Calculations on one H2O molecule in p-OSG (SiCOH) with 2 CH3 per 3 Si (cell composition Si$_{27}$C$_{18}$O$_{45}$H$_{54}$) (most stable location in one simulation box, center-to-nearest-atom distance in undisturbed glass: 2.43 Å, shortest contact: H···O 1.93 Å) with rev-vdW-DF2 on r2SCAN+rVV10 geometries (remark: not checked against measurements; the glass is a bond-switching model) yield a solution energy E$_{sol}$ (gas-phase reference, negative = bound) of -0.46 eV. With r2SCAN, we obtain for an additional tantalum atom in the amorphous Ru$_{37}$Ta$_{37}$N$_{26}$ matrix (initially placed in the largest voids and relaxed, averaged over sites) (remark: a learned potential made the glass) an electrons lost by Ta at its resting site (Bader analysis) of 1.69 e, an atoms-in-molecules (AIM) volume of Ta at its stable site of 12.3 Å3, a magnetic moment of Ta at rest of 0.0 Bohr magnetons and a relaxed NN distance around Ta of 2.07 Å. Calculations on acetylacetone (enol) adsorbed on α-cristobalite SiO2(101) with 4.9 Si-CH3 per nm² (coverage 0.61 per nm², intact) with ωB97M-V//r2SCAN+rVV10 (remark: not checked against measurements; at best metastable, as a reacted form is lower in r2SCAN+rVV10) yield an adsorbate binding energy E$_b$ (more negative = stronger binding) of -0.47 eV. Calculations on the N-N pair (N$_{\mathrm{O}}$–N$_{\mathrm{O}}$) in monoclinic hafnia (charge +2, spin 1, on the O site with 3 Hf at a mean 2.08 Å and the O site with 3 Hf at a mean 2.08 Å, about C1 symmetry, nucleus: O with 4 Hf at 2.15 to 2.25 Å, 2.84 Å from the atom with the most spin) with DD-PBE0 on HSE06 geometries (remark: the sign means little, as η is near 1) yield an oxygen-17 quadrupole coupling constant (QCC) of -0.72 MHz. With PBEsol on r2SCAN geometries, we obtain for an extra aluminum atom in amorphous SiOₓ where x = 1.5 (q = +3, midgap Fermi level, mean over the most stable site in each supercell) (remark: not checked against measurements; the glass is a bond-switching model) an E$_{sol}$ (ref. bulk Al) of 5.40 eV and a solution energy relative to an isolated Al atom of 1.59 eV. Calculations on a Sb-on-Co substitution (Sb$_{\mathrm{Co}}$) in B20 cobalt monosilicide with PBEsol (remark: not checked against measurements) yield a lowest principal elastic dipole moment (positive sign: defect expands the lattice) of 22.6 eV, a median of the three elastic dipole tensor eigenvalues (positive when the crystal tends to expand) of 22.6 eV and a largest eigenvalue of the defect force-dipole tensor (positive when the defect expands the lattice) of 27.1 eV. Calculations on the C-F pair (C$_{\mathrm{i}}$–F$_{\mathrm{i}}$) in silicon (Si) (charge 0, spin 1/2, about Cs symmetry, nucleus: Si with 1 C at 1.87 Å and 3 Si at 2.32 to 2.47 Å, 1.87 Å from the atom with the most spin) with DD-PBE0 on HSE06 geometries (remark: sensitive to the k-mesh) yield a Voronoi spin population of the atom of 0.016 electrons. Calculations on the gas-phase dissociation ZrF(NMe2) → ZrF + NMe2 with CCSD(T)//ωB97X-D3(BJ) (remark: not checked against measurements; a ground state's spin is unsure) yield a bond strength (BDE, 0 K) of 3.74 eV. Calculations on a (010) slab of iridium monosilicide (IrSi) (Pnma, No. 62) (axes: 5.6 × 3.3 × 6.3 Å) with rev-vdW-DF2 (remark: not checked against measurements) yield a work function φ of 5.09 eV. When IrSi (Pnma) is measured, the work function is 5.08 eV (photoemission in UHV). With r2SCAN, we obtain for an In atom (neighbours O at 2.14, 2.16, 2.18, 2.21, 2.22 and 2.44 Å; nearest metal In at 3.20 Å; 5.08 Å from the defect) at an O vacancy (charge +1; the missing O was bonded to 2 In and 2 Zn; nearest metals Zn at 1.7 Å, In at 2.3 Å, In at 2.8 Å, Zn at 3.1 Å and Ga at 3.1 Å) in non-crystalline In–Ga–Zn oxide with [In]:[Ga]:[Zn] = 1:1:2 (remark: a learned potential made the glass; it may ionize in a larger cell; this form is never the stable one in HSE06) a spin-up minus spin-down s-electron count in the atomic PAW sphere of 0.004 electrons, an atomic p spin population (PAW sphere) of 0.001 electrons and a d spin density integrated over the atom's PAW sphere of 0.000 electrons. Calculations on the aqueous cleavage of the Si-O bond of Si(OH)3-OAl(OH)3⁻ (a cluster model of a silicate of Al) by acid hydrolysis with H3O⁺ (3 further explicit waters, etchant at 1 mol/L, associative path) with ωB97M-V/C-PCM//B3LYP-D4 (remark: this method missed its lab check; in ωB97M-V/SMD it lies below a neighboring minimum, so is no barrier from that side; includes the metal's uptake of water; the metal may hold too few waters; forms with a further bridge, which can be much lower, were left out) yield a Gibbs free energy of the first transition state (Si-O bond formation and H transfer) relative to the separated reactants at 25 °C of 24.1 kJ mol⁻¹ and a relative Gibbs energy of TS3 (Si-O scission and H transfer, 25 °C, separated reactants = 0) of 34.2 kJ mol⁻¹. Calculations on an isolated [100] wire in vacuum, 1.15 nm in diameter, of rhodium silicide (RhSi) (P2$_1$3, No. 198) (modeled as a periodic Rh$_{19}$Si$_{19}$ cell of 38 atoms) with r2SCAN yield a Fermi-level DOS per atom of 0.440 states/(eV atom). Calculations on atomic H adsorbed on AlN(10-10), with one F on each top Al and one H on each top N (coverage of 1.08 nm⁻²) with RPBE-D3//r2SCAN+rVV10 (remark: not checked against measurements) yield an adsorbate binding energy E$_b$ (more negative = stronger binding) of -0.08 eV and a ΔE$_{ads}$ relative to ½ H$_2$(g) of 2.21 eV. Calculations on the reaction Hf(NMe2)4 → HfC8H24N4(H)* (in which the surface's O-H bond parts, with what it took from the surface in brackets; Hf(NMe2)4 = tetrakis(dimethylamido)hafnium) on amorphous Si2N2O with 1.7 NH2, 3.4 OH and 3.4 NH per nm² (1.18 nm² cell) with HSE06-D3(BJ)//r2SCAN+rVV10 (remark: r2SCAN+rVV10 missed its lab check on barriers; from a constrained structure, not a true saddle; its edge-sharing tetrahedra may be unusually reactive; one patch of a glass that a learned potential made; the slab has a lower form) yield a TS energy relative to separated reactants of -1.58 eV. With ωB97M-V//ωB97X-D3(BJ), we obtain for gaseous RuO3 (name: ruthenium trioxide) an energy of the relaxed cation relative to the cation at the neutral geometry of -0.12 eV and a ΔE$_{relax}$ (anion, neutral geometry → anion geometry) of -0.34 eV. With r2SCAN+rVV10//rev-vdW-DF2, we obtain for the reaction NiCp2* → Ni(Cp)* + (Cp)* on Ni/Si-terminated NiSi(111) precovered with 2.6 Si per nm² (1.54 nm² of surface per periodic cell) (remark: the same calculation in rev-vdW-DF2 missed its lab check on clean surfaces' barriers; the path may rise further; only an estimate, as no saddle converged) an energy barrier for the surface reaction from the adsorbed initial state of 1.38 eV and a transition-state energy referenced to the vapor-phase reactant of -0.12 eV. With transition-state theory on optB88-vdW//r2SCAN+rVV10, we obtain for dicarbonyl(methylcyclopentadienyl)(nitrosyl)molybdenum adsorbed on clean (110) facet of Mo (lateral cell area 1.12 nm², under 10 Pa of gas) (remark: not checked against measurements; the adsorbed molecule has a nearly broken bond) a log10 θ$_{eq}$ of the intact molecule at 250 °C, neglecting reactions of 0.0. With ωB97X-D3(BJ), we obtain for the gas-phase insertion reaction of SiF$_2$ with SiH$_2$Cl$_2$ giving SiH$_2$ClSiClF$_2$ a length of the reacting Si–Cl bond in the first reactant of 2.04 Å, a MBO(Si–Cl) for the reacting bond in the first reactant of 1.18 and a Si Hirshfeld charge (first reactant) of 0.35 e. With r2SCAN+rVV10//rev-vdW-DF2, we obtain for the Si/Ti-terminated (131) surface of C54-type TiSi$_2$ with an adsorbed CH layer (lattice constants a < b < c) (1.11 nm² of surface per periodic cell) (remark: not checked against measurements) a mean formation energy per adsorbate at 0.9 per nm², against CH$_4$(g) and H$_2$(g) of 0.78 eV, a mean formation energy per adsorbate at 3.6 per nm², against CH$_4$(g) and H$_2$(g) of 0.87 eV, a mean formation energy per adsorbate at 5.4 per nm², against CH$_4$(g) and H$_2$(g) of 0.97 eV, a mean formation energy per adsorbate at 7.2 per nm², against CH$_4$(g) and H$_2$(g) of 1.03 eV and a mean formation energy per adsorbate at 9.0 per nm², against CH$_4$(g) and H$_2$(g) of 1.16 eV. Calculations on an isolated pair of neutral Al atoms (lowest electronic state found, spin-unrestricted) with scalar-relativistic LDA (remark: unlike r2SCAN's) yield a number of excess majority-spin electrons at a distance of 0.15 Å of 0.00. Calculations on the reaction [S]* + HfCl4 → Cl* + [S]HfCl3* at a full inhibitor layer of 1,2-ethanedithiol (bound by ethanedithiol → C2H4* + 2 S* + H2; 2.0 per nm²) on clean (110) facet of W (lateral cell area 1.48 nm², under 10 Pa of gas) with transition-state theory on optB88-vdW//r2SCAN+rVV10 (remark: not checked against measurements; with estimated vibrations) yield a log10 of the one-way (forward) rate per site in s⁻¹ at 250 °C, with no reverse reaction of 4.1. Calculations on the gas-phase reaction HfI2 → HfI + I with a collision-limit estimate on r2SCAN-D4//PBE0-D3(BJ) (remark: not checked against measurements; spin-orbit coupling is treated only roughly; the program warned about an electronic state) yield a log₁₀ of the upper-bound high-pressure-limit rate coefficient in s⁻¹ at 200 °C of -25.7, a log₁₀ of the upper-bound high-pressure-limit rate coefficient in s⁻¹ at 300 °C of -18.3 and a log₁₀ of the upper-bound high-pressure-limit rate coefficient in s⁻¹ at 400 °C of -13.1. Calculations on Pt on Al's site paired with one Al vacancy in PtAl2 (Fm-3m) with RPBE + transition-state theory with r2SCAN vibrations (remark: the same calculation in r2SCAN missed its lab check on diffusion in compounds; its lowest form is 2 × Al vacancy plus Pt interstitial; a lower path may exist) yield a log₁₀ of the defect's own diffusivity (cm²/s, not multiplied by defect concentration) at 300 °C of -14.2. With r2SCAN, we obtain for an In atom (bonded to 6 O; 3.82 Å from the defect) at interstitial H (charge -1; as a hydroxyl; nearest metals In at 2.4 Å, In at 2.5 Å, In at 2.6 Å, In at 2.8 Å and In at 3.1 Å) in non-crystalline In$_2$O$_3$ (remark: such values missed their lab check, which had only other elements; a learned potential made the glass; the structure isn't a minimum in HSE06; metals trap two of the electrons, and in HSE06 such forms are almost never as stable as charge +1; includes a lasting rearrangement of the glass) a ¹¹⁵In nuclear quadrupole coupling constant (C_Q) of 174 MHz and an asymmetry parameter of the nuclear quadrupole interaction of 0.72.